Calculations on hcp hafnium (+1% biaxial strain in the (10-10) plane) with DFT-PBEsol (remark: without LO-TO splitting) yield a highest zone-center phonon frequency of 96 cm⁻¹.
With DFT-PBEsol, we obtain for rhombohedral barium zirconate (space group No. 167) a formation energy of -3.43 eV per atom. Experimentally, BaZrO3 (cubic perovskite, Pm-3m) has a formation enthalpy of -1780 kJ/mol, or -3.68 eV/atom (powder, 298.15 K, emf third-law analysis combined with binary oxide data).
With DFT-r2SCAN, we obtain for Mn6N (space group P-31m) (-1.6% biaxial strain in the (0001) plane) a density of states within about 0.2 eV of the Fermi level of 1.010 states/eV per atom, an energy relative to the unstrained cell of 8.726 meV/atom and a mean in-plane stress, positive in tension of -9.093 GPa.
Calculations on cubic AcSCl (space group No. 216) (-0.5% biaxial strain in the (111) plane) with HSE12 yield a computed band gap of 5.09 eV.
Calculations on monoclinic BaHBrCl (space group No. 6) (-0.5% biaxial strain in the (001) plane) with DFT-PBEsol (remark: doubtful: the cell may not be fully relaxed) yield a volume of 25.8 Å³ per atom.
Calculations on SrH2PbO2Cl2 (space group Cm) with HSE03 yield a transverse speed of sound in a polycrystal of 1.560 km/s and an elastic Debye temperature of 197.4 K.
Calculations on RbTlPdF3Br (space group Pm) with DFT-PBEsol (remark: doubtful) yield a hole mass (harmonic mean over directions) of 2.643 m_e.
Calculations on cubic HfNH (space group No. 216) with DFT-PBEsol yield a volume of 9.9 Å³ per atom.
Calculations on monoclinic Cu2CdTiS2Se2 (space group No. 5) with HISS+SOC yield a computed smallest direct gap of 2.224 eV and a hole mass (harmonic mean over directions) of 0.801 m_e.
Calculations on orthorhombic hafnium oxide (space group No. 29) (-3% uniaxial strain along [010]) with DFT-HSE06 yield a computed band gap of 6.03 eV. As measured, unstrained HfO2 (monoclinic, P21/c) has a band gap of 5.7 eV.
With DFT-r2SCAN, we obtain for chalcopyrite CuBSe2 (+0.5% biaxial strain in the (001) plane) (remark: without LO-TO splitting) a highest zone-center phonon frequency of 577 cm⁻¹.
Calculations on trigonal Rb2LiAlH6 (space group No. 164) with DFT-r2SCAN yield a hole mass (harmonic mean over directions) of 1.038 m_e.
Calculations on tetragonal Cd3Zn2SeTe4 (space group No. 119) with DFT (LDA) yield a volume of 29.0 Å³ per atom.
Calculations on triclinic Cs2SeSO5 (space group No. 1) with MACE-MPA-0 (machine-learned potential) yield a volume of 26.7 Å³ per atom.
Calculations on cubic RhZnSn (space group No. 216) with PET-OMAD-S (machine-learned potential) yield a longitudinal speed of sound in a polycrystal of 3.962 km/s, a transverse speed of sound in a polycrystal of 1.475 km/s and an elastic Debye temperature of 188.7 K.
With SevenNet-0 (machine-learned potential), we obtain for tetragonal LaAs2O4I (space group No. 123) (remark: without LO-TO splitting) a highest zone-center phonon frequency of 525 cm⁻¹.
Calculations on monoclinic sodium manganese dioxide (space group No. 13) with DFT-r2SCAN yield a net magnetic moment of 0.00 μB per atom.
With DFT-r2SCAN, we obtain for InAl4N2As3 (space group I-4m2) a volume of 17.7 Å³ per atom.
Calculations on triclinic Al2In2P2AsSb (space group No. 1) with DFT-PBEsol yield a bulk modulus of 65 GPa.
Calculations on CsRb3Cl8 (space group Cm) with PBEsol+D3(BJ) yield a computed band gap of 2.43 eV.
With DFT-r2SCAN, we obtain for monoclinic Cd6SeS3Te2 (space group No. 5) a volume of 29.0 Å³ per atom.
With DFT-PBEsol, we obtain for Zn2InGa3O8 (space group R-3m) (remark: without LO-TO splitting) a highest zone-center phonon frequency of 650 cm⁻¹.
Calculations on orthorhombic TaW2 (space group No. 63) with PBEsol+SOC yield a computed band gap of 0.00 eV.
With SevenNet-0 (machine-learned potential), we obtain for tetragonal HfTiZrPd (space group No. 99) a volume of 19.3 Å³ per atom.
With MACE-MPA-0 (machine-learned potential), we obtain for tetragonal CaCuRuSi2 (space group No. 119) a formation energy of -0.52 eV per atom.
With r2SCAN+D3(BJ), we obtain for monoclinic In2Ga2STeSe2 (space group No. 6) a volume of 28.0 Å³ per atom.
Calculations on rock salt mercury sulfide (space group No. 225) with r2SCAN+rVV10 yield a density of 9.365 g/cm³, a mean distance to the nearest neighbour of 2.742 Å, a lattice constant a of 5.485 Å and a mean distance from the Hg site to its 6 nearest neighbours of 2.742 Å. As measured, HgS (phase not stated) has a density of 7.73 g/cm³.
With DFT-r2SCAN, we obtain for trigonal Mo2W7 (space group No. 164) a resistivity at 300 K of 6.1 μΩ cm.
Calculations on tetragonal MgYZn2Hg (space group No. 119) with DFT (LDA) yield a computed band gap of 0.00 eV.
With DFT-r2SCAN, we obtain for tetragonal BaAu2Ga2 (space group No. 139) a lattice constant a of 4.579 Å, a lattice constant c of 11.07 Å, a density of 9.599 g/cm³ and a mean distance to the nearest neighbour of 2.815 Å.
Calculations on rhombohedral CsIrS2 (space group No. 160) with MVS yield a mean electron effective mass of 0.50 electron masses.
With MACE-MPA-0 (machine-learned potential), we obtain for orthorhombic Sn5Ge2Si3 (space group No. 44) (-2.4% biaxial strain in the (100) plane, other dimensions held) a lowest optical phonon at the zone centre (negative if imaginary) of 24.21 cm⁻¹.